DFT results

DFT-r2SCAN run on Ni3PdAl4Pb4 (space group P-43m) finished: calculated energy gap = 0.00 eV
MACE-MPA-0 (machine-learned potential) run on Cs₈AgAuBr₆ (cesium silver gold bromide) (space group Immm) finished: transverse acoustic velocity vT in polycrystalline form = 0.963 km s⁻¹, Debye temperature from elastic constants = 86.75 K
DFT-r2SCAN run on A15 V₃Pd finished: electronic DOS in a window of about ±0.4 eV centered on the Fermi energy = 1.280 states/eV per atom, modulus of rigidity (Hill average) = 90.27 GPa, Hill-averaged Young's modulus = 237.1 GPa, C11 = 384.0 GPa, C12 = 125.7 GPa, C44 = 70.78 GPa
DFT-PBEsol run on ZrSi₂ (zirconium silicide) (space group C2/c), gold atom occupying a silicon lattice site (next to 4 Si and 4 Zr), 1 of 20 replaced finished: electronic DOS in a window of about ±0.4 eV centered on the Fermi energy = 0.240 states/eV per atom
DFT-r2SCAN run on La₃NPSb (space group P2₁/m) finished: closest atom–atom distance = 2.237 angstrom
vdW-DF2 run on AlNbO4 (space group I41md), (100) surface, 9.7 Å film finished: ionisation energy = 7.73 eV
optB86b-vdW run on TaRhCo₄ intermetallic (space group F4̄3m), hafnium atom occupying a tantalum lattice site, 1 of 4 replaced (remark: doubtful: it includes the strain energy of another functional's geometry) finished: energy of substitution = -0.58 eV
r2SCAN+SOC run on VW3N4 (space group Pmm2), neutral N vacancy (next to 2 V and 4 W), 32-atom cell finished: electronic DOS in a window of about ±0.4 eV centered on the Fermi energy = 0.416 states/eV per atom
SOGGA run on Hg2NiTeO6 (space group R-3), Al substituting for Hg, 1 in 8 (remark: not the ground state; doubtful: the moment doesn't fit the electron count, so bands are partly filled on this k-mesh) finished: net magnetic moment of the simulation cell (spin only) = 7.459 Bohr magnetons, largest single-site spin moment (m_max) = 1.503 Bohr magnetons
EAM (force field) run on Pt8Pd (space group I4/mmm), (110) surface, 17.6 Å film finished: surface energy = 2.33 J/m2
DFT-HSE06 run on MnFe2Ni3 (space group Amm2), (110) surface, 4.9 Å film finished: E_vac − EF = 4.00 eV
r2SCAN+D3(BJ)-ATM run on NaP₂SbS₆ (space group P2₁), germanium atom occupying a phosphorus lattice site (site 1 of 2), 1 of 8 replaced finished: net magnetic moment of the simulation cell (spin only) = 1 Bohr magnetons, largest single-site spin moment (m_max) = 0.123 Bohr magnetons
vdW-DF3-opt1 run on Mn₃Fe₂Co₂ intermetallic (space group R3̄m), (112̄0) surface, 4.8 Å thick film (remark: doubtful) finished: electronic DOS in a window of about ±0.2 eV centered on the Fermi energy = 1.645 states/eV per atom
DFT-PBEsol run on Y₂VIr₃ intermetallic (space group R3̄m) finished: calculated energy gap = 0.00 eV
DFT-HSE06 run on ScBi₂S₄Cl(010) surface (space group C2/m), 5.9 Å thick film finished: electron affinity (EA) = 4.39 eV
DFT-HSE06 run on In2Ga3AsSb4 (space group R3m), (11-20) surface, 4.4 Å film finished: calculated energy gap = 1.67 eV
DFT (LDA) run on CsCl-type ScZn (remark: doubtful: it includes the strain energy of another functional's geometry) finished: formation energy per atom = -0.37 eV per atom; vs observed: formation enthalpy -83 kJ/mol (298 K, high-temperature direct synthesis calorimetry)
r2SCAN+SOC run on Pb₅SSe₂Te₂(110) surface (space group I4mm), 8.8 Å thick film (remark: doubtful: it includes the strain energy of another functional's geometry) finished: surface energy = 0.18 J/m2
DFT-PBEsol run on BaFeO3 (space group Pm-3m), Y substituting for Ba, 1 in 7 finished: electronic DOS in a window of about ±0.4 eV centered on the Fermi energy = 0.288 states/eV per atom, spin polarisation in the vicinity of the Fermi level = -35.99 %, net magnetic moment of the simulation cell (spin only) = 23.83 Bohr magnetons, largest single-site spin moment (m_max) = 2.733 Bohr magnetons
HISS run on Ta₂Ge (tantalum germanide) (space group I4/mcm), (101) surface, 4.0 Å thick film finished: electronic DOS in a window of about ±0.2 eV centered on the Fermi energy = 0.561 states/eV per atom
r2SCAN+rVV10 run on Pt₂Te₃ (platinum telluride) (space group C2/m), lithium atom occupying a platinum lattice site (next to 3 Pt and 3 Te), 1 of 12 replaced finished: energy of substitution = 0.70 eV
DFT-PBEsol run on MgZn2Se3 (space group I-4m2) finished: calculated energy gap = 1.58 eV
DFT-HSE06 run on chalcopyrite-type CuPN₂, selenium atom occupying a nitrogen lattice site, 1 of 20 replaced finished: energy of substitution = 4.34 eV
PET-OMat-S (machine-learned potential) run on Mn2Rh3Ge (space group Cmmm) (remark: without LO-TO splitting) finished: highest phonon wavenumber at q = 0 (without LO–TO splitting) = 256 cm⁻¹